Simulation summary

When Ca₆As₂I₂ClBr₃ in P-4m2 is calculated with PBEsol, the alloy formation enthalpy from the P-4m2 parent compounds Ca₆As₂Cl₃Br₃ and Ca₆As₂I₃Br₃ is 6.560 meV/atom.

When β-Sb₂Te₃ in C2/m is calculated with PBEsol, the average DOS within approximately ±0.4 eV of the Fermi level is 0.575 states/eV per atom.

When the (001) face of anti-rutile Ti₂N (4.5 Å film) is calculated with PET-OMAD-S (machine-learned potential), the surface energy γ is 2.74 J m-2.

We ran PBE+D3(BJ) on an atomically thin sheet of InGaSe₂ in R3m (3 layers) and found that its energy of cleavage is 0.32 J m-2.

We ran PBEsol on TaMoN2 in P-3m1 (remark: without LO-TO splitting) and found that its ω_max(Γ) is 605 cm⁻¹.

When wurtzite ZnO in P63mc is calculated with PBE, the calculated electronic band gap is 0.76 eV. Measurements on ZnO (P63mc) find a band gap of 3.37 eV (wurtzite, bulk).

When the point defect Mg_In (site 4 of 4) in In₂AlSb₃ in P3m1 (1 in 12) is calculated with PET-OMat-S (machine-learned potential), the substitution energy E_sub is -0.01 eV.

We ran PBEsol+D3(BJ) on the point defect Br_S (site 1 of 2) in 4H-SnS₂ (1 in 16) and found that its calculated largest gap near EF is 0.931 eV and its calculated ε(lowest unoccupied) − ε(highest occupied) is 0.000 eV. Experimentally, undoped SnS2 (4-layer polytype, P63mc) has a band gap of 2.22 eV (optical absorption).

When the neutral point defect V_Te in TeSO₆ in R-3 (32-atom cell, from the pure elements) is calculated with MACE-MPA-0 (machine-learned potential), the E_form is 8.08 eV.

When an atomically thin sheet of CdZnCl₄ in C2/m (1 layer) is calculated with HSE06@PBE, the ionization potential is 8.81 eV.

We ran PBEsol on the neutral point defect Si_W (next to 1 Ge and 9 Si) in W₂MoGeSi₅ in Cm (27-atom cell) and found that its average DOS within approximately ±0.4 eV of the Fermi level is 0.263 states/eV per atom.

We ran PBEsol on CoAl₂ in P-3m1 and found that its average DOS within approximately ±0.4 eV of the Fermi level is 0.647 states/eV per atom, its electron spin polarization in an energy window around EF is -11.27 % and its maximum local spin moment is 0.444 μ_B.

We ran PBEsol on Sr2ZrSnO6 in P4/mmm and found that its unit cell dimension a is 4.107 Å, its c is 8.145 Å, its ρ is 5.817 g cm⁻³, its average nearest-neighbour interatomic distance is 2.204 Å and its average bond length from Sr to its 12 closest atoms is 2.896 Å.

When a neutral Sn vacancy in Mg2SnS3 in Immm (30-atom cell, from the pure elements) is calculated with revTPSS (remark: doubtful: it includes the strain energy of another functional's geometry), the E_form is 0.20 eV.

When As substituting for Se (site 5 of 5) in Pt4SSe7 in Pm (14.3% As) is calculated with rev-vdW-DF2, the average DOS within approximately ±0.4 eV of the Fermi level is 0.240 states/eV per atom.

We ran PBE on the (100) surface of gamma''-Ni3Nb in I4/mmm (7.3 Å film) and found that its surface energy γ is 2.55 J m-2.

We ran r2SCAN on a (010)-oriented slab of TaMo (about 9 Å thick ({110} on the underlying cubic axes), with W for the outermost Ta) and found that its average DOS within approximately ±0.2 eV of the Fermi level is 0.696 states/eV per atom.

When In₂SeS in P6₃mc is calculated with r2SCAN+D3(BJ), the electron effective mass m* is 0.15 m_0.

When Au₆Cu in R-3m is calculated with r2SCAN, the average DOS within approximately ±0.2 eV of the Fermi level is 0.283 states/eV per atom.

When the point defect P_S in NaCl-type CaS (12.5% P) is calculated with LDA, the calculated largest gap near EF is 1.414 eV and the calculated ε(lowest unoccupied) − ε(highest occupied) is 0.000 eV. When undoped CaS (Fm-3m) is measured, the band gap is 4.4 eV.

When Tl₃AsSe₃ in R3m is calculated with HSE06@PBE, the calculated Eg (direct) is 0.719 eV. In the lab, Tl3AsSe3 (R3m) shows a band gap of 1.3 eV.

We ran PBE on a (001) film of SiO2 (about 9 Å thick, with S for the outermost O) and found that its electron affinity χ is 4.22 eV.

We ran rev-vdW-DF2 on an atomically thin sheet of CoPAs₂Cl₂ in C2 (2 layers) and found that its maximum local spin moment is 1.498 μ_B.

We ran LDA on CuAuSn in I4/mmm (remark: doubtful: it includes the strain energy of another functional's geometry) and found that its ΔEf is -0.09 eV/atom.

We ran RPBE on the (001) face of delta-HfN (4.5 Å film) (remark: doubtful: it includes the strain energy of another functional's geometry) and found that its surface energy γ is 1.40 J m-2.

We ran PBE on the (10-10) face of wurtzite GaSb (3.8 Å film) and found that its ionization potential is 4.95 eV. In the lab, GaSb (F-43m) shows an ionisation energy of 4.8 eV (photoemission threshold).

We ran revPBE+D3(BJ) on an atomically thin sheet of Bi₂Sb₂S₃Te₂Se in Cm (1 layer) and found that its calculated Eg (direct) is 0.869 eV.

When the neutral point defect Yᵢ in Y₂ScInN₄ in I4/mmm (32-atom cell) is calculated with PBE, the maximum change in position of a host atom is 0.862 Å.

When Sn₂PbSiGe₄ in Pm is calculated with r2SCAN+rVV10, the average DOS within approximately ±0.4 eV of the Fermi level is 0.087 states/eV per atom.

When B20 RuGe is calculated with HSE06@PBE (remark: doubtful: the k-points may have missed a band edge, or a crossing of bands), the calculated largest gap near EF is 0.634 eV and the calculated ε(lowest unoccupied) − ε(highest occupied) is 0.634 eV. In the lab, it shows a band gap of 0.15 eV (B20 cubic, ceramic, electrical resistivity).

We ran r2SCAN on the (110) surface of gamma-TiAl in P4/mmm (10.0 Å film) and found that its WF is 4.10 eV.

When LaScAl₂O₆ in P-3m1 is calculated with PBE, the volume is 12.1 A^3/atom.